Simulation summary

ScLu2AlO6 [C2/m] was studied in PBEsol (remark: without LO-TO splitting), where its highest phonon wavenumber at q = 0 (without LO–TO splitting) equals 722 cm^-1. Within non-SCC DFTB (tight binding), w-boron nitride (+0.75% shear deformation between [11-20] and [1-100]) (remark: without LO-TO splitting) is found to have a highest phonon wavenumber at q = 0 (without LO–TO splitting) of 963 cm^-1. Experiment gives unstrained BN (hexagonal, AA' stacking, P63/mmc) a highest zone-centre phonon of 1366 cm⁻¹ (Raman spectroscopy). Within BEEF-vdW, MoNi₅ [P-62m, no. 189] (remark: without LO-TO splitting) is found to have a highest phonon wavenumber at q = 0 (without LO–TO splitting) of 278 cm^-1. Within PBEsol, SrMg₇O₈ [P3m1, no. 156] (remark: without LO-TO splitting) is found to have a highest phonon wavenumber at q = 0 (without LO–TO splitting) of 582 cm^-1.